DFT results

Task: estimate the r2SCAN result for Mn2Nb Laves phase.
Answer: enthalpy of formation -0.06 eV atom⁻¹
Experimentally, it has a formation enthalpy of -45.04 kJ/mol (C14 Laves, MgZn2-type, 298 K, drop isoperibolic calorimetry in Ni bath).